Computed values

Calculations on the (110) surface of TaTiC2 in P4/mmm (8.8 Å film) with MACE-MPA-0 (machine-learned potential) yield a surface energy of 2.04 J/m².

Calculations on L12 Pd3Pb with DFT-LDA yield a lattice parameter along the a axis of 4.005 Å, a density of 13.60 g/cm^3, a mean nearest-neighbour distance of 2.832 Å and an avg. distance from Pb to its 12 NNs of 2.832 Å. As measured, Pd3Pb (Pm-3m) has a = 4.031 Å (296 K, powder XRD) and a density of 13.32 g/cm³ (synthetic).

Calculations on a sheet of Sn4SSe7 in Pm (1 layer) with PET-OMAD-S+D3(BJ) (machine-learned potential) yield a cleavage energy of 0.57 J/m².

Calculations on a (1 1 0)-oriented KI surface in #221 (thickness t = 9.2 Å) with PBE+D4 yield an electron affinity of 2.01 eV. As measured, KI (Fm-3m) has an electron affinity of 1.2 eV.

Calculations on a substitutional N impurity at the S site in 2H-SnS2 in #164 (biaxial ε_∥ = +1.6% on (0001), doping level 1/18) with DFT-LDA (remark: doubtful: it includes the strain energy of another functional's geometry) yield a substitutional energy of 2.84 eV.

Calculations on La4Zr3O12 in #148 with GGA-PBEsol yield a ΔH_f of -3.57 eV per atom.

With GGA-PBEsol, we obtain for WMoC in I-4m2 a N(E) within ~0.4 eV of E_F of 0.417 states/eV per atom.

With r²SCAN, we obtain for GaAl in #166 a calculated electronic band gap of 0.00 eV.

Calculations on a (10-11)-oriented PtCu4 surface in #166 (thickness t = 4.5 Å) with GGA-PBEsol (remark: doubtful: the k-mesh, or the interpolation on it, may be too coarse) yield a N(E) within ~0.2 eV of E_F of 0.415 states/eV per atom.

Calculations on Ni2GeSi in #31 with MACE-MPA-0 (machine-learned potential) yield an isotropic shear modulus μ (Hill approximation) of 63.50 GPa and a Young's modulus E in the Hill approximation of 166.6 GPa.

With r²SCAN+D3(BJ), we obtain for a (11-20)-oriented Cu2InScO4 surface in #164 (thickness t = 8.1 Å) a calculated smallest direct gap of 0.800 eV.

Calculations on a substitutional As impurity at the S site in HfSnSSe3 in #156 (1 of 4 replaced) with PBE+D3(BJ) yield a lattice parameter along the a axis of 3.742 Å, a lattice parameter c of 11.94 Å, an avg. dopant–NN distance (3 neighbors) of 2.697 Å and a per-atom volume change ΔV/V_0 of -0.029 %.

With MS2, we obtain for K4Ag2NbVS8 in F222 (remark: doubtful: it includes the strain energy of another functional's geometry) an alloy formation enthalpy from the Fddd parent compounds K2AgVS4 and K2AgNbS4 of 0.884 meV atom⁻¹.

With GGA-PBEsol, we obtain for fcc Pt (remark: doubtful) a N(E) within ~0.4 eV of E_F of 1.477 states/eV per atom.

Calculations on a substitutional Sn impurity at the P site in Au2PbP2 in #63 (1 of 12 replaced) with PET-OMat-S (machine-learned potential) yield a substitutional energy of 0.61 eV.

Calculations on a nanosheet of WSSe in #44 (1L) with PET-MAD-S 1.6+D3(BJ) (machine-learned potential) yield a cleavage energy of 0.46 J/m².

With r²SCAN+D3(BJ), we obtain for K4Sb3 in #63 a N(E) within ~0.4 eV of E_F of 0.315 states/eV per atom.

Calculations on a (11-20)-oriented Ti2Pt2GeSi surface in #160 (thickness t = 4.2 Å) with AM05 (remark: doubtful: it includes the strain energy of another functional's geometry) yield a surface energy of 2.12 J/m².

Calculations on Fe6CoPdNi2 in #99 with MACE-MPA-0 (machine-learned potential) (remark: doubtful: it relaxed to a cell whose proportions differ from the given one's by over 8%) yield an elastic stiffness constant C44 of 116.6 GPa and a ν_H of 0.346.

With GGA-PBE, we obtain for a (101) slab of ZrO2 (approximately 15 Å thick, with Se on the outermost O sites) an electron affinity of 4.61 eV.

With MACE-MPA-0 (machine-learned potential), we obtain for Sn3SiC4 in P-43m a bulk modulus K of 161 GPa.

Calculations on a neutral P-on-Sn antisite in ZnSnAsP in Cc (32-atom cell, from the pure elements) with GGA-PBEsol (remark: doubtful) yield a defect formation enthalpy ΔH_f of 1.27 eV.

With GGA-PBE, we obtain for FePtNi2 in #47 a magnetic moment per atom of 1.08 Bohr magnetons per atom.

With revPBE, we obtain for a substitutional As impurity at the Se site in MoSSe in #187 (biaxial ε_∥ = +2% on (0001), doping level 1/8) a calculated HOMO-LUMO gap of 0.000 eV.

With GGA-PBEsol, we obtain for InGaSn4P2 in #187 a lattice parameter along the a axis of 3.826 Å, a lattice parameter c of 14.76 Å, a density of 6.403 g/cm^3, a mean nearest-neighbour distance of 2.803 Å and an avg. distance from Ga to its 6 NNs of 2.877 Å.

With r²SCAN+D3(BJ), we obtain for the (100) surface of Cu3Se2 in P-421m (6.2 Å film) (remark: doubtful: it includes the strain energy of another functional's geometry) a surface energy of 1.36 J/m².

With GGA-PBE, we obtain for a (11-20)-oriented InGaNAs surface in #160 (thickness t = 3.8 Å) a surface energy of 0.43 J/m².

Calculations on a (1 0 0)-oriented BiCuSeO surface in #129 (thickness t = 5.8 Å) with vdW-DF-cx yield a work function Φ of 4.03 eV.

Calculations on a (11-20)-oriented MgCdZnTe3 surface in #156 (thickness t = 6.8 Å) with GGA-PBE yield a mean nearest-neighbour distance of 2.715 Å, an extent of the slab's atomic coordinates along the surface normal of 5.075 Å and a shortest interatomic contact of 2.617 Å.

With revPBE, we obtain for a neutral Mo vacancy (site 2 of 2) in delta-MoN in P63mc (32-atom cell, Mo-rich) (remark: doubtful: it includes the strain energy of another functional's geometry) a defect formation enthalpy ΔH_f of 0.83 eV.

With GGA-PBEsol, we obtain for HfZr3Ga2 in #42 a calculated electronic band gap of 0.00 eV.

With r²SCAN+rVV10, we obtain for a neutral O interstitial in TiMoAl6 in C2/m (24-atom cell) a N(E) within ~0.4 eV of E_F of 0.300 states/eV per atom.